Task: estimate the PET-OMat-S (machine-learned potential) result for orthorhombic Mg2Zn2S3Te (Amm2) (at 2 GPa).
Answer: lowest zone-centre optic mode frequency (negative when imaginary) 43.89 cm-1

Task: estimate the LDA result for hexagonal BiSeBr (P63mc) (+2.25% biaxial strain in the (0001) plane).
Answer: V/N 30.2 Å3/atom

Task: estimate the r²SCAN result for orthorhombic CsCdZn3As3 (Pmm2).
Answer: formation energy from the elements -0.37 eV per atom

Task: estimate the HSE result for 2H-YCuO2 (P63/mmc).
Answer: calculated direct band gap 4.100 eV

Q: What does vdW-DF3-opt1 give for Ti3RhZn2 (P4mm)?
A: The V/N is 14.9 Å3/atom.

Task: estimate the r²SCAN result for tetragonal Ti2Cu2Si2AsP (P4mm).
Answer: density of states within about 0.2 eV of the Fermi energy 0.261 states/eV per atom

Task: estimate the PBEsol+SOC result for hexagonal Co9Ni2Ir (P-62m).
Answer: density of states within about 0.4 eV of the Fermi energy 1.095 states/eV per atom, maximum local spin moment 1.664 Bohr magnetons and largest orbital moment magnitude on any atom 0.079 Bohr magnetons

Q: What does vdW-DF3-opt1 give for cubic CaF2?
A: The calculated E_g is 7.22 eV.
In the lab, it shows a band gap of 12.11 eV (fluorite, 298 K).

Q: What does N12 give for tetragonal Cs2SnCl5I (I4mm) (on the lattice of Cs2GeCl5I) (remark: without LO-TO splitting)?
A: The top zone-centre optical mode is 290 cm-1.

Task: estimate the vdW-DF-cx result for tetragonal W2IrPt (P4/mmm).
Answer: calculated E_g 0.00 eV

Q: What does HISS give for trigonal SrMoF6 (P312)?
A: The V/N is 17.2 Å3/atom.

Task: estimate the AM05 result for rhombohedral LaAuMn2 (R3m) (remark: not the ground state).
Answer: magnetization M 1.85 μ_B/atom

Task: estimate the r²SCAN result for tetragonal BaCuSnGe2 (I4mm).
Answer: V/N 23.2 Å3/atom

Task: estimate the optB88-vdW result for rhombohedral WTiCN (R3m) (at 7.5 GPa).
Answer: V/N 10.0 Å3/atom

Q: What does MACE-MPA-0 (machine-learned potential) give for hexagonal BeZn2SeTe2 (P63mc)?
A: The formation energy from the elements is -0.52 eV per atom.

Q: What does GGA-PBEsol give for K2NbAsO6 (Fm-3m)?
A: The bulk modulus K is 189 GPa.

Task: estimate the RS-DDH result for hexagonal Na3Sr3AsSb2 (P-62m) (on the lattice of Na3Ba3AsSb2).
Answer: calculated direct band gap 1.317 eV

Task: estimate the r²SCAN result for tetragonal Mg2YAg3 (P4/mmm) (on the lattice of Mg2YPd3).
Answer: mean nearest-neighbour distance 2.800 Å and ⟨d_NN⟩ (Ag site, 14-fold coordination) 3.037 Å

Task: estimate the PET-OMat-S (machine-learned potential) result for AgSr2LaSe4 (P2/m) (remark: without LO-TO splitting).
Answer: top zone-centre optical mode 168 cm-1

Task: estimate the GGA-PBEsol result for rhombohedral KLi2Sb (R3m) (remark: doubtful).
Answer: harmonic mean of the directional hole effective masses 0.409 m₀

Q: What does r²SCAN+D3(BJ)-ATM give for CaSnO3 (Cmcm)?
A: The V/N is 12.1 Å3/atom.
In the lab, CaSnO3 (Pm-3m) shows a volume of 10.97 Å³/atom (diffraction).

Q: What does HSE give for trigonal BaRhAsO6 (P312)?
A: The lowest zone-centre optic mode frequency (negative when imaginary) is 88.77 cm-1.

Q: What does GGA-PBEsol give for monoclinic Mg2ZnN2 (C2/m)?
A: The electron effective mass m* is 0.17 m₀.

Task: estimate the PET-MAD-S 1.6 (machine-learned potential) result for Hg2SnGeAs3P (P1).
Answer: G_Hill 26.97 GPa, Young's modulus E in the Hill approximation 70.51 GPa, ω_max(Γ) of the simulation cell 328.4 cm-1, energy of mixing ΔE_mix (reference states: Hg2SnGeP4 and Hg2SnGeAs4, both in space group I-4) 0.949 meV atom⁻¹, Poisson's ratio ν_H in the Hill approximation 0.307 and v_L (polycrystal) 3.792 km/s

Q: What does GGA-PBEsol give for monoclinic Cr4AlInB4 (C2/m)?
A: The v_L (polycrystal) is 7.787 km/s, the polycrystalline transverse sound velocity is 4.520 km/s and the Debye temperature from elastic constants is 695.8 K.

Task: estimate the EAM (force field) result for tetragonal NiAg3 (P4/mmm).
Answer: bulk modulus K 111 GPa

Q: What does LDA give for monoclinic Sb3GaS4Te2 (Cm)?
A: The harmonic mean of the directional hole effective masses is 0.367 m₀.

Q: What does vdW-DF3-opt1 give for orthorhombic HgAs2 (Fmmm)?
A: The calculated E_g is 0.00 eV.

Q: What does PET-MAD-S 1.6 (machine-learned potential) give for InAl2Ga2As5 (Imm2)?
A: The G_Hill is 36.81 GPa, the Young's modulus E in the Hill approximation is 92.65 GPa, the ω_max(Γ) of the simulation cell is 354.2 cm-1, the Poisson's ratio ν_H in the Hill approximation is 0.259, the empirical-model Hv is 5.558 GPa and the v_L (polycrystal) is 4.879 km/s.

Task: estimate the MS1 result for trigonal SrAg2S2 (P-3m1).
Answer: V/N 22.5 Å3/atom

Q: What does r²SCAN+rVV10 give for MgSnS2 (P63mc)?
A: The density is 3.458 g cm⁻³, the mean nearest-neighbour distance is 2.511 Å, the a-axis lattice constant is 3.942 Å, the unit cell dimension c is 14.79 Å and the ⟨d_NN⟩ (Mg site, 4-fold coordination) is 2.442 Å.

Task: estimate the GFN1-xTB (tight binding) result for B4N3P (Cm).
Answer: v_L (polycrystal) 13.72 km/s, polycrystalline transverse sound velocity 8.605 km/s and Debye temperature from elastic constants 1450 K